Benchmark for TlBiSe2 (R-3m)

Melting point: calculated: r²SCAN 1007 K | experiment: 995 K (Tl2Se-Bi2Se3 phase diagram); 993 K
Lattice thermal conductivity at 300 K: calculated: Boltzmann equation in r2SCAN+rVV10 1.09 W/(m K); r2SCAN+rVV10 1.1 W/(m K) | experiment: 1.1 W/(m K) (thermal conductivity, 300 K, less the electrons' part)